Ta2Al3C4 in P63/mmc, no. 194 / PBE / magnetic moment per atom 0.00 μB per atom
TlTiF4 in C2/c, no. 15 / r2SCAN+rVV10 (remark: the magnetic order is undecided) / magnetic moment per atom 0.17 μB per atom
ZrHgGeTe in P4/nmm / r2SCAN / modulus of rigidity 24 GPa / modulus of elasticity 57 GPa
Sn3S13 in Cm, no. 8 / r2SCAN+rVV10 / ρ 3.28 g/cm³ / ΔE vs. competing phases 32 meV per atom / E_coh 3.41 eV/atom
NaBaPt4Ga2 in P-6m2, no. 187 / r2SCAN / average volume per atom 22.2 A^3/atom
RbMnF4 in P2, no. 3 / PBE / average volume per atom 17.6 A^3/atom [measured: RbMnF4 (P21/c): volume 15.33 Å³/atom (293 K, diffraction)]
CuZrIO6 in P312, no. 149 / HSE06+D3 / computed E_gap 1.38 eV
Pd3AgSn8 in Pm-3m / r2SCAN / magnetic moment per atom 0.00 μB per atom
orthorhombic perovskite strontium tin oxide in Pnma, no. 62 / G0W0 with the Wannier-Mott model (from r2SCAN) / lowest zero-momentum exciton energy EX (G0W0/BSE) 4.02 eV
kesterite copper cadmium germanium sulfide / r2SCAN / average volume per atom 19.9 A^3/atom [measured: Cu2CdGeS4 (Pmn21): volume 19.85 Å³/atom (diffraction)]
rock-salt terbium(III) nitride / PBE (remark: 4f moments left out) / magnetic moment per atom 0.00 μB per atom [measured: saturation moment per atom 3.15 μB (0 K)]
LiCu3HfSe4 in P-43m, no. 215 / r2SCAN with spin-orbit coupling / Eg (r2SCAN+SOC) 1.95 eV
Sr2EuGa6 in P6/mmm / r2SCAN / E_f -0.61 eV/atom
TlPoF5 in P1, no. 1 / r2SCAN / magnetic moment per atom 0.00 μB per atom
monoclinic silver orthovanadate / HSE06 / computed minimum direct band gap 2.43 eV
double perovskite Sr2InTaO6 / PBE / E_f -2.67 eV/atom
MgPH2Br in Pmmn / r2SCAN / computed minimum direct band gap 3.69 eV
Lu2Be3Si3C6 in P31m / r2SCAN / magnetic moment per atom 0.00 μB per atom
Na4HgCd2Zn in P-4m2, no. 115 / r2SCAN / E_f -0.09 eV/atom
Fe7Rh2Pd3 in P-4m2, no. 115 / r2SCAN / ρ 9.59 g/cm³ / ΔE vs. competing phases 70 meV per atom / E_coh 4.75 eV/atom / DOS(EF) 0.48 per eV per atom
MnNi6AlH2 in Fm-3m, no. 225 / r2SCAN / E_f -0.26 eV/atom
Na2Gd3F11 in P1, no. 1 / PBE / ρ 5.24 g/cm³ / ΔE vs. competing phases 21 meV per atom / E_coh 5.34 eV/atom
Mg9Bi10 in R3m, no. 160 / r2SCAN+rVV10 / E_f -0.20 eV/atom
Cs3Al2Cr4F21 in Cmcm, no. 63 / r2SCAN+rVV10 / ρ 3.96 g/cm³ / ΔE vs. competing phases 24 meV per atom / E_coh 4.80 eV/atom